DFT results

| compound | space group | system | method | remark | highest-frequency Γ mode without LO–TO splitting [1/cm] | measured |
|---|---|---|---|---|---|---|
| RbCa2Cl5 | Immm | +1.2% shear strain between [010] and [100] | LDA | without LO-TO splitting | 283 | - |
| MgSbSe₂I | C2/m, monoclinic | uniaxial strain ∥ [100]: -0.8% | r²SCAN | without LO-TO splitting | 260 | - |
| SrO2 | C2/c | - | GGA-PBEsol | without LO-TO splitting | 889 | SrO2 (I4/mmm): highest zone-centre phonon = 865 cm⁻¹ (powder, Raman) |
| BeZnI₃Br | P1, triclinic | - | rVV10 | without LO-TO splitting | 434 | - |
| Y2Fe4Si3Ge | Amm2 | - | GGA-PBEsol | without LO-TO splitting | 432 | - |
| FeNi2Te4 | C2/m | at 7.5 GPa | PET-OMat-S (machine-learned potential) | without LO-TO splitting | 236 | - |
| rubidium magnesium bismuth bromide RbMgBiBr₆ | P312, trigonal | - | HSE | without LO-TO splitting | 232 | - |
| Ba3Sr4O7 | Immm | -2.4% uniaxial strain along [001] | r²SCAN | without LO-TO splitting | 447 | - |
| Ge4RuP4 | P1 | -3% biaxial strain in the (001) plane | r²SCAN | without LO-TO splitting | 439 | - |
| 3R-TaS₂ | - | (0001) plane strained biaxially by -1% | rev-vdW-DF2 | without LO-TO splitting | 403 | unstrained TaS2 (2H, P63/mmc): highest zone-centre phonon = 404 cm⁻¹ (single crystal, 300 K, Raman spectroscopy) |
| iron rhodium cobalt silicide FeRhCoSi | F4̄3m, cubic | uniaxial strain ∥ [001]: +2% | GGA-PBEsol | without LO-TO splitting | 295 | - |
| CaAlF6 | Fm-3m | -0.75% uniaxial strain along [111] | vdW-DF-cx | without LO-TO splitting | 587 | - |
| intermetallic MgLaAg₂Al | I4̄m2, tetragonal | - | HSE | without LO-TO splitting | 255 | - |
| TlInCd₂F₄Cl₂ | I4mm, tetragonal | - | GGA-PBEsol | without LO-TO splitting | 404 | - |
| intermetallic Pt₂Cu₃ | R3̄m, rhombohedral | (0001) plane strained biaxially by +2.4% | GGA-PBEsol | without LO-TO splitting | 256 | - |
| CsCu2F3 | Immm | - | GGA-PBEsol | without LO-TO splitting | 482 | - |
| SnPbBe2SeTe3 | Pm | - | SevenNet-l3i5 (machine-learned potential) | without LO-TO splitting | 458 | - |
| scheelite-type ZrGeO₄ | - | (001) plane strained biaxially by +1.5% | PET-MAD-S 1.6 (machine-learned potential) | without LO-TO splitting | 760 | unstrained ZrGeO4 (I41/a): highest zone-centre phonon = 802 cm⁻¹ (powder, Raman spectroscopy) |
| Pt5AlSi | P4/mmm | - | GGA-PBEsol | without LO-TO splitting | 386 | - |
| rubidium cesium iridium chloride Rb₂CsIrCl₆ | I4/m, tetragonal | - | GGA-PBEsol | without LO-TO splitting | 333 | - |
| ordered Ge₀.₇₅Si₀.₂₅ | P4̄m2, tetragonal | under 6 GPa | GGA-PBEsol | without LO-TO splitting | 425 | - |
| gadolinium copper oxide GdCuO₂ | P6₃/mmc, hexagonal | under 4.5 GPa | HSE | without LO-TO splitting | 753 | - |
| francium nickel hydride FrNiH | Cmcm, orthorhombic | using the FrPdH cell parameters | r²SCAN | without LO-TO splitting | 1657 | - |
| BaCaAg2Te2F2 | P4mm | at 1 GPa | GGA-PBEsol | without LO-TO splitting | 257 | - |